Calculated properties

compound  space group  case  experiment  functional  remark  result
hafnium silicon selenide(100) slab  P4/nmm, tetragonal  8.9 Å slab  -  CHGNet 0.3.0+D3(BJ) (machine-learned potential)  -  surface energy 1.49 J/m²
orthorhombic GeS  Pnma  sheet, 1 layer  GeS (orthorhombic (GeS-type, Pnma)): ionisation energy = 5.7 eV (photoemission)  PBE0@PBE  -  E_vac − E_VBM 5.66 eV
niobium pentoxide  Pbam, orthorhombic  -  Nb2O5 (phase not stated): formation enthalpy = -1903.3 kJ/mol, or -2.8181 eV/atom  r2SCAN  -  formation enthalpy -2.86 eV per atom
ZrWC2  P-6m2  (11-20) surface, 7.6 Å film  -  PBEsol  -  surface energy 2.74 J/m²
wurtzite aluminum phosphide(10-10) slab  P63mc, hexagonal  6.7 Å slab  -  PBE  -  mean nearest-neighbor separation 2.315 Å; slab thickness between the outermost nuclei 4.898 Å; closest atom–atom distance 2.273 Å
NiNbO4(001) slab  P2/c, monoclinic  7.5 Å slab  -  r²SCAN+rVV10  -  maximum site-projected spin moment 0.889 μB
lanthanum dialuminide  I41/amd, tetragonal  -  -  PBE  -  mean atomic volume 22.5 Å³ per atom
Cd2Zn3Se2Te3  R3m  -  -  PBE  -  formation enthalpy -0.51 eV per atom
In4GaAs4Sb(11-20) slab  R3m, rhombohedral  8.6 Å slab  -  LAK  doubtful: it includes the strain energy of another functional's geometry  surface energy 0.55 J/m²
tungsten monoboride  C2/c, monoclinic  -  -  r2SCAN  -  density of electronic states g(E) within roughly 0.4 eV on either side of the Fermi level 0.287 states/eV per atom
YGaAlN3  P21, monoclinic  -  -  PBE  -  closest atom–atom distance 1.891 Å
TaPO5  C2/c  Sn substituting for P, 1 in 4  -  PBEsol  -  total spin moment m_s of the cell 1 μB; maximum site-projected spin moment 0.097 μB
OsSbSe  P21/c  (001) surface, 11.8 Å film  -  PBEsol  -  mean nearest-neighbor separation 2.468 Å; slab thickness between the outermost nuclei 10.02 Å; closest atom–atom distance 2.368 Å
hafnium ditelluride  P-3m1, trigonal  nanosheet, 5 ML  -  PW91  -  density of electronic states g(E) within roughly 0.2 eV on either side of the Fermi level 0.294 states/eV per atom
ordered Si0.5Ge0.5  P21/m, monoclinic  Bi_Ge (next to 3 Ge and 1 Si), -1.2% equibiaxial strain in (001) ∥ cubic {110}, replacing 1 in every 16  -  SevenNet-l3i5 (machine-learned potential)  -  substitutional energy 1.12 eV
tetragonal strontium zirconate  I4/mcm, tetragonal  -  -  HSE03  -  calculated band gap 4.94 eV
CoNiGeSi(001) slab  P21/m, monoclinic  11.9 Å slab  -  PBE  -  surface energy 1.60 J/m²
CrMoCN  P3m1  (11-20) surface, 8.4 Å film  -  PBE  doubtful  surface energy 2.29 J/m²
ordered Hf0.6Ti0.4N  C2/m, monoclinic  -  -  PBE  -  lowest zone-center optical phonon frequency (negative if imaginary) 106.3 1/cm
Sb2SeTe2  R3m, rhombohedral  nanosheet, 2 ML  -  PBE+D3(BJ)  doubtful  E_vac − E_VBM 5.25 eV
SnHf2SiO8  Pmmm, orthorhombic  Al_Hf (site 2 of 2), 1-in-6 replacement  -  PBE  -  a 3.085 Å; b lattice parameter 6.617 Å; unit cell dimension c 6.682 Å; average distance from the dopant site to its 6 nearest neighbors 2.019 Å; ΔV_atom/V_atom -2.205 %
Mn3Sn(0001) slab  P63/mmc, hexagonal  4.2 Å slab  -  PET-OMat-S (machine-learned potential)  -  surface energy 1.20 J/m²
Al3V3C4O4  Pm  neutral O vacancy (next to 3 V), 28-atom cell  -  HSE06  -  total spin moment m_s of the cell 5.992 μB; maximum site-projected spin moment 1.360 μB
orthorhombic ZnGeN2  Pna21  -  band gap = 3.3 eV (approximate value)  PBE  -  calculated smallest valence-to-conduction band gap at the same k-point 1.966 eV